DFT results

| Compound | Symmetry | Case | Method | Result | measured |
|---|---|---|---|---|---|
| NbWTe4 | P-6m2 | - | rev-vdW-DF2 | lattice constant a 3.601 Å; lattice constant c 13.89 Å; density 8.381 g/cm³; mean distance to the nearest neighbour 2.770 Å; shortest distance from Nb to its first shell of neighbours 2.793 Å; longest distance from Nb to its first shell of neighbours 2.793 Å | - |
| yttrium scandium indium nitride YSc2In2N5 | Immm | (001) plane strained biaxially by -0.8% | PBE | lattice constant a 3.275 Å; lattice constant b 4.670 Å; lattice constant c 16.55 Å; density 6.280 g/cm³; mean distance to the nearest neighbour 2.282 Å; shortest distance from N to its first shell of neighbours 2.230 Å | - |
| copper cadmium hafnium oxide Cu2CdHfO4 | C2/m | (001) plane strained biaxially by +1% | PBE | lattice constant a 11.96 Å; lattice constant b 3.341 Å; lattice constant c 6.064 Å; density 6.787 g/cm³; mean distance to the nearest neighbour 1.940 Å; shortest distance from Hf to its first shell of neighbours 2.086 Å | - |
| ScCu2InO4 | P-3m1 | -2% biaxial strain in the (0001) plane | PBE | lattice constant a 3.236 Å; lattice constant c 11.72 Å; density 5.483 g/cm³; mean distance to the nearest neighbour 1.925 Å; shortest distance from Cu to its first shell of neighbours 1.842 Å; longest distance from Cu to its first shell of neighbours 1.860 Å | - |
| CuInC2O6 | R-3 | +2.25% biaxial strain in the (0001) plane | PBE | lattice constant a 4.959 Å; lattice constant c 15.70 Å; density 4.447 g/cm³; mean distance to the nearest neighbour 1.494 Å; shortest distance from In to its first shell of neighbours 2.217 Å; longest distance from In to its first shell of neighbours 2.217 Å | - |
| lithium hafnium molybdenum oxide Li2HfMoO6 | R3 | - | PBEsol | lattice constant a 5.215 Å; lattice constant c 14.09 Å; density 5.770 g/cm³; mean distance to the nearest neighbour 1.936 Å; shortest distance from O to its first shell of neighbours 1.827 Å; longest distance from O to its first shell of neighbours 2.108 Å | - |
| SiPbN2F2 | Cmmm | under 7.5 GPa pressure | PBEsol | lattice constant a 6.177 Å; lattice constant b 7.357 Å; lattice constant c 2.951 Å; density 7.462 g/cm³; mean distance to the nearest neighbour 1.873 Å; change in volume -4.390 % | - |
| lithium tantalum niobium oxide Li2TaNbO6 | R-3 | - | PBE | lattice constant a 5.210 Å; lattice constant c 13.85 Å; density 5.870 g/cm³; mean distance to the nearest neighbour 1.998 Å | - |
| Co2Cu | P-3m1 | - | PBEsol | lattice constant a 2.461 Å; lattice constant c 24.43 Å; density 9.402 g/cm³; mean distance to the nearest neighbour 2.435 Å | - |
| cubic perovskite BaGeO3 | - | under 2 GPa pressure | r²SCAN | lattice constant a 3.905 Å; density 7.196 g/cm³; mean distance to the nearest neighbour 2.114 Å; shortest distance from Ge to its first shell of neighbours 1.952 Å; longest distance from Ge to its first shell of neighbours 1.952 Å; change in volume -1.218 % | BaGeO3 (hexagonal) at ambient pressure: density 4.73 g/cm³ |
| nickel silicide NiSi | Pmmn | - | PBEsol | lattice constant a 2.945 Å; lattice constant b 3.281 Å; lattice constant c 4.678 Å; density 6.376 g/cm³; mean distance to the nearest neighbour 2.334 Å; shortest distance from Ni to its first shell of neighbours 2.334 Å | a = 3.021 Å (synchrotron powder XRD, on the paper's own axes); NiSi (B31 (MnP type), Pnma): density 5.86 g/cm³ |
| indium phosphide InP | P63mc | under 10 GPa pressure | LDA | lattice constant a 3.962 Å; lattice constant c 6.534 Å; density 5.452 g/cm³; mean distance to the nearest neighbour 2.433 Å; mean distance from the In site to its 4 nearest neighbours 2.434 Å | InP (P63mc): a = 4.142, c = 6.801 Å (nanostructure, X-ray diffraction); InP (zincblende, F-43m) at ambient pressure: density 4.8 g/cm³ |